PBEsol gives CdTe (ε_[001] = +1.5%, uniaxial) a K_0 of 41 GPa. In the lab, unstrained CdTe (F-43m) shows a bulk modulus of 42.4 GPa.
PET-OMat-S (machine-learned potential) gives TiWC in No. 156 a K_0 of 223 GPa.
PBEsol predicts that rock salt SnAs in No. 225 has a K_0 of 75 GPa.
PBEsol predicts that B3 AlP (ε_[111] = +2%, uniaxial) has a K_0 of 82 GPa. When unstrained AlP (F-43m) is measured, the bulk modulus is 95 GPa.
PBEsol gives SrMg2N2 in No. 164 a K_0 of 99 GPa.
PET-OMAD-S (machine-learned potential) gives hexagonal PtPb a K_0 of 98 GPa.
PBEsol gives alpha-GeTe (biaxial ε_∥ = -3%, (0001) plane) a K_0 of 45 GPa. In the lab, unstrained GeTe (R3m) shows a bulk modulus of 36.7 GPa (resonant ultrasound spectroscopy at room temperature).
MACE-MPA-0+D3(BJ) (machine-learned potential) predicts that rock salt SrS has a K_0 of 53 GPa. As measured, it has a bulk modulus of 58 GPa (powder).
PBEsol predicts that A15 Mo3Ga has a K_0 of 249 GPa.
PBEsol gives O3-NaCoO2 in No. 166 a K_0 of 154 GPa.
LDA predicts that BaBi3 in Pm-3m has a K_0 of 50 GPa.
PBEsol predicts that Y2MgB6 in R-3m has a K_0 of 163 GPa.